Computed values

Formula  Space group  System  Theory  Remark  Result  observed
MnCoGeSi  P21  +2% biaxial strain in the (001) plane, other dimensions held  PBEsol  doubtful  largest atomic spin magnetic moment 1.560 μ_B; elastic strain energy 10.27 meV/atom; mean in-plane stress (negative in compression) 7.555 GPa  -
V4AuO10  C2/m  -  r²SCAN  -  largest atomic spin magnetic moment 0.770 μ_B  -
CdCr₂S₄ thiospinel  -  spin-polarized, FM  PBEsol  -  largest atomic spin magnetic moment 2.685 μ_B  CdCr2S4 (normal cubic spinel, Fd-3m): ordered moment 3 μB (single crystal, for Cr, 2 K, SQUID magnetometry)
lanthanum vanadium oxide (LaV₅O₁₂)  R3̄m, #166  -  PBE+U  -  largest atomic spin magnetic moment 1.090 μ_B  -
Li2Ni3NbO8  P63mc  -  r²SCAN  -  largest atomic spin magnetic moment 0.960 μ_B  -
cadmium nickel iron oxide (CdNiFe₄O₈)  R3m, #160  -  PBE+U  -  largest atomic spin magnetic moment 4.280 μ_B  -
tin chromium oxide (SnCr₃O₇)  P2₁/m, #11  -  PBE+U  -  largest atomic spin magnetic moment 2.750 μ_B  -
lithium cobalt fluoride (LiCo₂F₇)  C2/c, #15  -  PBE+U  -  largest atomic spin magnetic moment 3.230 μ_B  -
iron tungsten oxide (Fe₆WO₁₂)  P1, #1  -  r²SCAN  -  largest atomic spin magnetic moment 4.080 μ_B  -
KCrAs₂O₇  C2, #5  -  PBE  -  largest atomic spin magnetic moment 2.968 μ_B  -
hafnium vanadium oxide (HfV₃O₈)  Pm, #6  -  HSE06  -  largest atomic spin magnetic moment 1.066 μ_B  -
rubidium cadmium cobalt fluoride (RbCd₃CoF₉)  Cc, #9  -  r²SCAN  -  largest atomic spin magnetic moment 2.780 μ_B  -